Simulation summary

ScInTe2Se [P2/m, no. 10]; MACE-MPA-0 (machine-learned potential); average volume per atom: 28 Å³/atom
AlGa2P2As [I-4m2, no. 119]; PBEsol; lowest zone-center optical phonon frequency (negative if imaginary): 80.73 cm-1
K2Bi2Cr2O7 [C2/m, no. 12]; r²SCAN; net magnetization: 0.0 μB per atom
Mg3SbBi [P3m1, no. 156], +0.8% biaxial strain in the (0001) plane; r²SCAN; lowest zone-center optical phonon frequency (negative if imaginary): 65.83 cm-1
VWMoSi6 [Fmm2, no. 42]; PBE; density of states N(E) averaged over approximately EF ± 0.2 eV: 0.334 states/eV per atom
ordered Al0.5Ga1.5O3 [Cm, no. 8], +1% biaxial strain in the (010) plane; PBEsol; energy difference ΔE with respect to the unstrained lattice: 1.948 meV/atom; average in-plane stress (σxx + σyy)/2 (tensile > 0): 3.733 GPa
Hf2TiS5Se, nanosheet, on the lattice of Hf2ZrS5Se; WC; E_vac − E_CBM: 5.6 eV
SrGa2 [P6/mmm, no. 191]; r²SCAN; lattice constant a: 4.316 Å; c-axis length: 4.770 Å; density ρ: 4.901 g/cc; avg. NN distance rNN: 2.811 Å [expt.: a = 4.344, c = 4.732 Å (AlB2 type)]
BiScO3 [Pnma, no. 62], +3% uniaxial strain along [100]; HSE06; computed energy band gap: 3.9 eV
MoReS2Te2 [P3m1, no. 156], -1.5% biaxial strain in the (0001) plane; PBE+D3(BJ); out-of-plane strain ε⊥ for the (0001) orientation: 1.021 %
orthorhombic NiSi [Pnma, no. 62], at 10 GPa; PBEsol; density of states N(E) averaged over approximately EF ± 0.2 eV: 0.233 states/eV per atom
CsCl-type NiAl, -0.8% biaxial strain in the (111) plane; PET-OMat-S (machine-learned potential); average volume per atom: 12 Å³/atom [expt.: unstrained NiAl (Pm-3m): volume = 11.96 Å³/atom (diffraction)]